Simulation summary

1. PdIrSc [Imma, #74]: rSCAN (remark: doubtful: it includes the strain energy of another functional's geometry) E_form -0.70 eV atom⁻¹
2. Zr2HfSiO8 [Pmmm, #47], at 7.5 GPa: DFT-PBEsol effective mass of electrons 0.58 m₀
3. ordered PbS0.5Se0.5 [R-3m, #166]: DFT-PBE bulk modulus B 50 GPa
4. Mn2Cu2AsSb [P4mm, #99], +2.4% uniaxial strain along [001], other dimensions held: DFT-PBEsol (remark: not the ground state) mean distance to the closest neighbouring atom 2.567 Å, smallest first-neighbour distance of manganese 2.470 Å, distance from Mn to its farthest first-shell neighbor 2.966 Å
5. GeBi2Te4 [I-4m2, #119]: SevenNet-0 (machine-learned potential) V/N 34.5 Å³/atom; vs expt.: GeBi2Te4 (R-3m): volume 29.61 Å³/atom (diffraction)
6. ordered Ge0.5Si0.5O2 [C2, #5], +0.8% biaxial strain in the (001) plane: DFT-PBE effective mass of electrons 0.60 m₀
7. YGa2N3 [P-3m1]: DFT-PBE E_form -0.43 eV atom⁻¹
8. Ge2Y2Te5 [P-3m1, #164]: rVV10 wavenumber of the lowest-lying optical phonon at the Brillouin zone centre (negative if imaginary) -44.46 cm-1
9. ordered Si0.5Ge0.5 [I-4m2, #119]: DFT-PBE c33 129.1 GPa, c44 65.32 GPa
10. Pt9FeMn2 [P4/mmm, #123]: DFT (LDA) average DOS within approximately ±0.4 eV of the Fermi level 0.914 states/eV per atom, spin polarization near EF 5.06 %, maximum site-projected spin moment 3.625 Bohr magnetons
11. Fe (elemental iron) [I4/mmm, #139], -0.5% biaxial strain in the (001) plane: DFT-PBE V/N 10.9 Å³/atom; vs expt.: unstrained Fe (Im-3m): volume 11.78 Å³/atom (298 K, diffraction)
12. Fe2K2Ge2O7 [Cm, #8]: PBE+U theoretical Eg sampled on the k-grid (possibly larger than the full-zone gap, set to 0 when less than 0.1 eV) 1.81 eV
13. AlLaH6 [R-3m, #166], +1% biaxial strain in the (0001) plane: DFT (LDA) theoretical lowest direct bandgap 2.844 eV
14. ordered GaSb0.75As0.25 [Cm, #8], +2% biaxial strain in the (001) plane: TASK theoretical energy band gap 0.00 eV; vs expt.: unstrained GaSb0.75As0.25 (alloy, F-43m): band gap 0.68 eV (polycrystal, 300 K, optical)
15. PbSnSSe, two-dimensional structure, +0.75% biaxial strain in its plane: DFT (LDA) (remark: doubtful) electron affinity χ 3.16 eV
16. K2Bi4S7 [C2/c]: DFT-r2SCAN E_form -0.70 eV atom⁻¹
17. TaBiSe4, two-dimensional structure, +0.5% uniaxial strain in its plane, at right angles to a shortest lattice vector: DFT-PBE average DOS within approximately ±0.2 eV of the Fermi level 0.292 states/eV per atom, energy relative to the unstrained structure 0.131 meV/atom, uniaxial stress as force per unit width (positive for tension) 0.288 N/m
18. CdSe [Fm-3m]: PBE+D3 Poisson's ratio νH in the Hill approximation 0.292, speed of sound (longitudinal, polycrystalline) 4.069 km/s, speed of sound (shear waves, polycrystal) 2.205 km/s, elastic Debye temperature θD 257.5 K; vs expt.: CdSe (P63mc): Poisson's ratio 0.37, longitudinal speed of sound 3.86 km/s (single crystal, 300 K, piezoelectrically active mode), transverse speed of sound 1.54 km/s (300 K), Debye temperature 180 K
19. SnZrTe4 [P-4m2, #115]: DFT-PBE V/N 33.0 Å³/atom
20. AlGaIn2O6 [Cm, #8]: DFT-PBEsol effective mass of electrons 0.23 m₀
21. Sn2PbBaO6 [P4/mmm, #123]: TPSS (remark: doubtful) harmonic mean of the directional hole effective masses 1.408 m₀
22. AlI (aluminum(I) iodide) [C2/m, #12]: rev-vdW-DF2 average DOS within approximately ±0.4 eV of the Fermi level 0.282 states/eV per atom
23. Pb2ZrNbO6 [P4/mmm], +2.4% shear strain between [110] and [001]: DFT-PBE (remark: doubtful: the cells may differ in a second way, such as a distortion that only some of them made, so their differences needn't come from the stated change) average DOS within approximately ±0.2 eV of the Fermi level 0.319 states/eV per atom
24. ZnBe5 [P6/mmm, #191], on the lattice of Be5Sc: vdW-DF-cx average DOS within approximately ±0.2 eV of the Fermi level 0.176 states/eV per atom
25. SnZrS4, two-dimensional structure: DFT-PBEsol electron affinity χ 6.30 eV
26. Cd4TeO7 [F-43m, #216]: AM05 E_form -0.81 eV atom⁻¹
27. Na3Cl2F [I4/mmm, #139], on the lattice of Ag3Cl2F: DFT-PBEsol wavenumber of the lowest-lying optical phonon at the Brillouin zone centre (negative if imaginary) -95.63 cm-1, direction-averaged optical dielectric constant 2.401, mean long-wavelength refractive index 1.550, birefringence (ne − no) -0.026
28. Pb2CdAs2 [Cmc21]: PET-OMat-S (machine-learned potential) V/N 28.6 Å³/atom
29. V2Sn2S7Se [P3m1]: LDA+U theoretical energy band gap 0.00 eV
30. ordered W0.5Mo0.5 [Amm2, #38], -1.5% uniaxial strain along [010]: PET-OMat-S (machine-learned potential) energy relative to the unstrained structure 4.485 meV/atom, uniaxial normal stress (compression negative) -5.923 GPa
31. ordered Sc0.5Al0.5N [P3m1, #156]: MACE-MPA-0 (machine-learned potential) E_form -1.51 eV atom⁻¹
32. InGaSTe [Pm]: MACE-MPA-0 (machine-learned potential) wavenumber of the lowest-lying optical phonon at the Brillouin zone centre (negative if imaginary) 41.64 cm-1